Simulation summary

trigonal Te (P3221)
functional: PBE
volume: 35 Å³ per atom
measured: volume = 33.77 Å³/atom (diffraction)

Bi2Cs (Fd-3m)
functional: r²SCAN+D4
volume: 39 Å³ per atom

LaScB2O6 (R-3), +0.75% uniaxial strain along [11-20]
functional: SCAN
volume: 12 Å³ per atom

Ba2CuMoSe6 (I4/m)
functional: PET-OMat-S (machine-learned potential)
volume: 27 Å³ per atom